DFT results

We ran GW (G₀W₀@PBEsol) on KLiSe (space group P4/nmm) and found that its theoretical band gap is 4.2 eV. We ran GW (G₀W₀@PBE) on rock salt potassium bromide and found that its theoretical band gap is 7.1 eV. In experiments on it, the band gap is 7.4 eV. We ran DFT-PBEsol on bromellite (beryllium oxide) and found that its theoretical band gap is 7.6 eV. As measured, it has a band gap of 10.6 eV. We ran PBE0 on HfSiC$_2$ (space group P$\bar{4}$m2, tetragonal) (+1.5% biaxial strain parallel to (001), zero out-of-plane strain) (remark: doubtful: the step to a band edge, which was taken from another method's bands, may not hold here) and found that its theoretical band gap is 1.4 eV. We ran DFT (LDA) on SrGaGeH (space group P3m1, trigonal) (biaxial ε$_∥$ = +1%, (0001) plane) (remark: doubtful: the gap is so narrow that the bands may be crossed or inverted) and found that its theoretical band gap is 0.1 eV. When orthorhombic SiS2 (space group Ibam) is calculated with HSEsol, the theoretical band gap is 3.6 eV. We ran DFT-PBEsol on BaHgO2 (space group R-3m) and found that its theoretical band gap is 2.4 eV. When GaBP$_2$ (space group P3m1, trigonal) is calculated with GW (G₀W₀@PBE), the theoretical band gap is 1.0 eV. We ran r²SCAN0 on sodium thallium sulfide (NaTlS$_2$) (space group R$\bar{3}$m, rhombohedral) and found that its theoretical band gap is 2.4 eV. We ran DFT-PBE on delafossite silver indium oxide (space group R$\bar{3}$m, rhombohedral) (biaxial ε$_∥$ = +1.5%, (0001) plane) and found that its theoretical band gap is 0.2 eV. Measurements on unstrained AgInO2 (3-layer polytype, R-3m) find a band gap of 2.05 eV (powder, diffuse reflectance). We ran PBE0@PBE on cubic lithium antimonide (at 4.5 GPa) and found that its theoretical band gap is 1.9 eV. In the lab, Li3Sb (β, Fm-3m) at ambient pressure shows a band gap of 1.25 eV. When hexagonal cadmium telluride is calculated with DFT (LDA), the theoretical band gap is 0.7 eV. In experiments on CdTe (P63mc), the band gap is 1.47 eV (film, UV-Vis absorption). When ferroelectric lithium niobate (space group R3c, rhombohedral) is calculated with LAK, the theoretical band gap is 3.9 eV. Measurements on it find a band gap of 4.0 eV (approximate value). When hR3-calcium disilicide (+2.4% axial strain in the [11$\bar{2}$0] direction) is calculated with PBE+D3(BJ), the theoretical band gap is 0.0 eV. As measured, unstrained CaSi2 (3-layer polytype, R-3m) has a band gap of 0 eV (metallic, no gap). We ran DFT-PBE on L12 yttrium trialuminide and found that its theoretical band gap is 0.0 eV. We ran WC on BN (space group F-43m) (+2.4% uniaxial strain along [110]) and found that its theoretical band gap is 4.0 eV. As measured, unstrained BN (cubic (zincblende), F-43m) has a band gap of 6.0 eV (indirect). We ran DFT-PBEsol on CaZn2P2 (space group P-3m1) and found that its theoretical band gap is 0.7 eV. We ran DFT-PBEsol on scandium gold germanide (ScAuGe) (space group P6$_3$mc, hexagonal) (biaxial ε$_∥$ = +1%, (0001) plane) and found that its theoretical band gap is 0.0 eV. We ran HSE06@PBE on stishovite (silica) (-3.6% axial strain in the [110] direction) and found that its theoretical band gap is 7.8 eV. Measurements on unstrained SiO2 (P42/mnm) find an optical gap of 8.75 eV (single crystal, 290 K, optical absorption threshold). When Lu (space group P63/mmc) (at 0.5 GPa) is calculated with PBE+D3, the theoretical band gap is 0.0 eV. In the lab, Lu (P63/mmc) at ambient pressure shows a band gap of 0 eV (a metal, no gap). When D022 vanadium trialuminide (+3% biaxial strain parallel to (001), zero out-of-plane strain) is calculated with DFT (r2SCAN), the theoretical band gap is 0.0 eV. We ran B3LYP on B3 aluminum phosphide (biaxial ε$_∥$ = +1%, (001) plane) and found that its theoretical band gap is 3.0 eV. In the lab, unstrained AlP (sphalerite, F-43m) shows a band gap of 2.5 eV (298 K). When SrNa (space group Pm-3m) is calculated with DFT-PBEsol, the theoretical band gap is 0.0 eV. When Ba$_2$TeSe (space group P4/mmm, tetragonal) is calculated with DFT-PBEsol, the theoretical band gap is 1.6 eV.